Q: What does r2SCAN meta-GGA give for ordered Cd₀.₂Hg₀.₈S in No. 119?
A: The Voigt–Reuss–Hill shear modulus is 15.02 GPa, the Hill-averaged Young's modulus is 41.54 GPa, the elastic constant C11 is 85.18 GPa, the elastic constant C12 is 38.48 GPa, the elastic constant C13 is 53.59 GPa and the elastic constant C33 is 68.86 GPa.

Task: estimate the DFT-LDA result for Ga₂InP₂Sb in No. 156.
Answer: Voigt–Reuss–Hill shear modulus 36.84 GPa, Hill-averaged Young's modulus 93.69 GPa, elastic constant C11 122.7 GPa, elastic constant C12 43.63 GPa, elastic constant C13 35.89 GPa and elastic constant C33 138.8 GPa

Task: estimate the MACE-MPA-0 (machine-learned potential) result for TiNbCo₄ intermetallic in No. 216.
Answer: Voigt–Reuss–Hill shear modulus 67.00 GPa, Hill-averaged Young's modulus 181.1 GPa, elastic constant C11 278.5 GPa, elastic constant C12 165.1 GPa and elastic constant C44 74.90 GPa

Q: What does DFT (PBEsol) give for ScCu2GaO4 in C2/m?
A: The Voigt–Reuss–Hill shear modulus is 49.54 GPa, the Hill-averaged Young's modulus is 134.2 GPa, the VRH Poisson's ratio is 0.354, the v_L (polycrystal) is 6.395 km/s and the v_t (polycrystal) is 3.037 km/s.

Task: estimate the WC result for B1 InN.
Answer: Voigt–Reuss–Hill shear modulus 102.1 GPa, Hill-averaged Young's modulus 256.4 GPa, elastic constant C11 279.1 GPa, elastic constant C12 122.1 GPa, elastic constant C44 121.8 GPa and VRH Poisson's ratio 0.255

Q: What does MACE-MPA-0 (machine-learned potential) give for hafnium molybdenum tin oxide (HfMo₂SnO₈) in No. 115?
A: The Voigt–Reuss–Hill shear modulus is 78.57 GPa, the Hill-averaged Young's modulus is 209.6 GPa, the elastic constant C11 is 389.5 GPa, the elastic constant C12 is 251.3 GPa, the elastic constant C13 is 89.00 GPa and the elastic constant C33 is 313.9 GPa.

Q: What does PET-OMat-S (machine-learned potential) give for BaPd₂Bi₂ intermetallic in No. 123?
A: The Voigt–Reuss–Hill shear modulus is 15.61 GPa, the Hill-averaged Young's modulus is 42.25 GPa, the elastic constant C11 is 81.62 GPa, the elastic constant C12 is 21.82 GPa, the elastic constant C13 is 43.02 GPa and the elastic constant C33 is 54.74 GPa.

Task: estimate the PBE+D3(BJ) result for cadmium selenide (CdSe) in No. 216 (on the lattice of CdS).
Answer: Voigt–Reuss–Hill shear modulus 7.26 GPa, Hill-averaged Young's modulus 21.18 GPa, elastic constant C11 88.89 GPa, elastic constant C12 82.84 GPa and elastic constant C44 12.87 GPa
In the lab, CdSe (F-43m) shows a Young's modulus of 53 GPa (film, on GaSb (211)B substrate, nanoindentation). In the lab, unstrained CdSe (P63mc) shows a shear modulus of 15.29 GPa (polycrystal, 295 K, from pulse-echo speeds of sound).

Task: estimate the PET-OMat-S (machine-learned potential) result for molybdenum zirconium nitride (MoZr₂N₃) in No. 164.
Answer: Voigt–Reuss–Hill shear modulus 86.23 GPa, Hill-averaged Young's modulus 231.9 GPa, elastic constant C11 334.3 GPa, elastic constant C12 200.4 GPa, elastic constant C13 196.9 GPa and elastic constant C33 390.7 GPa

Task: estimate the PET-OMat-S (machine-learned potential) result for Ta₄OsFe₂Ir intermetallic in No. 166.
Answer: Voigt–Reuss–Hill shear modulus 53.45 GPa, Hill-averaged Young's modulus 148.8 GPa, elastic constant C11 317.7 GPa, elastic constant C12 195.3 GPa, elastic constant C13 177.7 GPa and elastic constant C33 338.2 GPa

Q: What does MACE-MPA-0 (machine-learned potential) give for LuCo4Ni in P-6m2?
A: The Voigt–Reuss–Hill shear modulus is 66.23 GPa, the Hill-averaged Young's modulus is 175.2 GPa, the elastic constant C11 is 251.6 GPa, the elastic constant C12 is 134.1 GPa, the elastic constant C13 is 106.9 GPa and the elastic constant C33 is 286.4 GPa.

Q: What does PET-OMat-S (machine-learned potential) give for ordered Ta₀.₅Nb₀.₅MoC in No. 156?
A: The Voigt–Reuss–Hill shear modulus is 110.2 GPa, the Hill-averaged Young's modulus is 286.8 GPa, the elastic constant C11 is 422.7 GPa, the elastic constant C12 is 130.9 GPa, the elastic constant C13 is 162.2 GPa and the elastic constant C33 is 410.9 GPa.

Q: What does DFT-LDA give for ordered Cd₀.₅Hg₀.₅Br₂ in No. 12?
A: The Voigt–Reuss–Hill shear modulus is 11.24 GPa, the Hill-averaged Young's modulus is 29.73 GPa and the VRH Poisson's ratio is 0.322.

Task: estimate the SevenNet-l3i5 (machine-learned potential) result for MgCu2-type Be₂Ti (at 9 GPa).
Answer: Voigt–Reuss–Hill shear modulus 80.71 GPa, Hill-averaged Young's modulus 207.4 GPa, elastic constant C11 251.6 GPa, elastic constant C12 114.8 GPa and elastic constant C44 90.16 GPa

Task: estimate the rigid-ion Morse (force field) result for ordered SrZr₀.₅Ti₀.₅O₃ in No. 38 (remark: doubtful).
Answer: Voigt–Reuss–Hill shear modulus 101.4 GPa, Hill-averaged Young's modulus 254.9 GPa, VRH Poisson's ratio 0.257, v_L (polycrystal) 7.781 km/s, v_t (polycrystal) 4.452 km/s and Debye temperature Θ_D from the average sound velocity 621.3 K

Task: estimate the MACE-MPA-0 (machine-learned potential) result for InBNSb in No. 156.
Answer: Voigt–Reuss–Hill shear modulus 15.80 GPa, Hill-averaged Young's modulus 42.75 GPa, elastic constant C11 76.08 GPa, elastic constant C12 35.51 GPa, elastic constant C13 31.54 GPa and elastic constant C33 88.08 GPa

Q: What does PET-OMat-S (machine-learned potential) give for cobalt platinum nickel silicide (CoPt₃Ni₄Si₈) in No. 6?
A: The Voigt–Reuss–Hill shear modulus is 66.03 GPa, the Hill-averaged Young's modulus is 175.5 GPa, the VRH Poisson's ratio is 0.329, the v_L (polycrystal) is 5.498 km/s, the v_t (polycrystal) is 2.775 km/s and the Debye temperature Θ_D from the average sound velocity is 390.4 K.

Q: What does MACE-MPA-0 (machine-learned potential) give for Fe₅Co₂Ni₃ intermetallic in No. 123?
A: The Voigt–Reuss–Hill shear modulus is 57.92 GPa, the Hill-averaged Young's modulus is 154.7 GPa, the elastic constant C11 is 269.8 GPa, the elastic constant C12 is 56.77 GPa, the elastic constant C13 is 134.7 GPa and the elastic constant C33 is 219.6 GPa.

Task: estimate the SevenNet-0+D3(BJ) (machine-learned potential) result for LaAgSeTe in No. 14.
Answer: Voigt–Reuss–Hill shear modulus 22.63 GPa, Hill-averaged Young's modulus 60.48 GPa, VRH Poisson's ratio 0.336, v_L (polycrystal) 3.524 km/s, v_t (polycrystal) 1.752 km/s and Debye temperature Θ_D from the average sound velocity 198.8 K

Q: What does DFT (PBEsol) give for ytterbium magnesium antimonide (YbMg₂Sb₂) in No. 164 (remark: 4f levels left out)?
A: The Voigt–Reuss–Hill shear modulus is 29.58 GPa, the Hill-averaged Young's modulus is 72.66 GPa, the elastic constant C11 is 86.77 GPa, the elastic constant C12 is 30.13 GPa and the elastic constant C13 is 24.30 GPa.

Q: What does DFT (PBEsol) give for RbAg3BrICl2 in P4/mmm?
A: The Voigt–Reuss–Hill shear modulus is 9.50 GPa, the Hill-averaged Young's modulus is 25.94 GPa, the elastic constant C11 is 80.06 GPa, the elastic constant C12 is 32.46 GPa and the elastic constant C13 is 12.85 GPa.

Task: estimate the PET-OMat-S (machine-learned potential) result for sodium zinc vanadium oxide (NaZnVO₄) in No. 63.
Answer: Voigt–Reuss–Hill shear modulus 18.91 GPa, Hill-averaged Young's modulus 52.21 GPa, VRH Poisson's ratio 0.381, v_L (polycrystal) 5.069 km/s, v_t (polycrystal) 2.227 km/s and Debye temperature Θ_D from the average sound velocity 321.2 K

Q: What does DFT-LDA give for chalcopyrite CdSnSb₂ (remark: doubtful)?
A: The Voigt–Reuss–Hill shear modulus is 20.49 GPa, the Hill-averaged Young's modulus is 53.58 GPa, the elastic constant C11 is 65.27 GPa, the elastic constant C12 is 37.37 GPa, the elastic constant C13 is 36.93 GPa and the elastic constant C33 is 64.15 GPa.

Task: estimate the DFT (PBEsol) result for CoSb3 in Im-3.
Answer: Voigt–Reuss–Hill shear modulus 63.39 GPa, Hill-averaged Young's modulus 156.1 GPa, elastic constant C11 205.0 GPa, elastic constant C12 42.67 GPa and elastic constant C44 53.70 GPa
Measurements on it find a shear modulus of 61 GPa (skutterudite, 298 K, 99% dense) and a Young's modulus of 148 GPa (skutterudite, 298 K, 99% dense).

Task: estimate the PET-OMAD-S (machine-learned potential) result for MgHfBi₂ intermetallic in No. 166.
Answer: Voigt–Reuss–Hill shear modulus 21.65 GPa, Hill-averaged Young's modulus 57.61 GPa, elastic constant C11 85.38 GPa, elastic constant C12 33.02 GPa, elastic constant C13 48.97 GPa and elastic constant C33 79.36 GPa

Task: estimate the MACE-MPA-0 (machine-learned potential) result for Sc₅N₄P in No. 166.
Answer: Voigt–Reuss–Hill shear modulus 116.5 GPa, Hill-averaged Young's modulus 282.3 GPa, elastic constant C11 312.4 GPa, elastic constant C12 75.41 GPa, elastic constant C13 94.79 GPa and elastic constant C33 314.6 GPa

Q: What does PET-OMat-S (machine-learned potential) give for Nb₂CoCu intermetallic in No. 6?
A: The Voigt–Reuss–Hill shear modulus is 62.82 GPa, the Hill-averaged Young's modulus is 168.9 GPa, the VRH Poisson's ratio is 0.344, the v_L (polycrystal) is 5.504 km/s, the v_t (polycrystal) is 2.683 km/s and the Debye temperature Θ_D from the average sound velocity is 366.6 K.

Q: What does r2SCAN meta-GGA give for marcasite-type RuP₂?
A: The Voigt–Reuss–Hill shear modulus is 153.1 GPa, the Hill-averaged Young's modulus is 366.4 GPa, the VRH Poisson's ratio is 0.196, the v_L (polycrystal) is 8.084 km/s and the v_t (polycrystal) is 4.970 km/s.

Task: estimate the SevenNet-l3i5 (machine-learned potential) result for Al₃BiAs₂O₁₂ in No. 5.
Answer: Voigt–Reuss–Hill shear modulus 16.63 GPa, Hill-averaged Young's modulus 41.32 GPa, VRH Poisson's ratio 0.242, v_L (polycrystal) 3.567 km/s, v_t (polycrystal) 2.080 km/s and Debye temperature Θ_D from the average sound velocity 277.5 K

Task: estimate the DFT-LDA result for ordered Ga₀.₅Al₀.₅Sb in No. 115.
Answer: Voigt–Reuss–Hill shear modulus 31.73 GPa, Hill-averaged Young's modulus 80.02 GPa, elastic constant C11 104.0 GPa, elastic constant C12 22.36 GPa and elastic constant C13 41.04 GPa

Task: estimate the MEAM (force field) result for PdNi₃ intermetallic in No. 12.
Answer: Voigt–Reuss–Hill shear modulus 74.27 GPa, Hill-averaged Young's modulus 196.8 GPa, VRH Poisson's ratio 0.325, v_L (polycrystal) 5.424 km/s, v_t (polycrystal) 2.763 km/s and Debye temperature Θ_D from the average sound velocity 402.0 K

Q: What does PET-OMAD-S (machine-learned potential) give for tantalum niobium telluride (TaNbTe₅) in No. 6?
A: The Voigt–Reuss–Hill shear modulus is 20.13 GPa, the Hill-averaged Young's modulus is 53.61 GPa, the VRH Poisson's ratio is 0.332, the v_L (polycrystal) is 3.570 km/s, the v_t (polycrystal) is 1.792 km/s and the Debye temperature Θ_D from the average sound velocity is 183.8 K.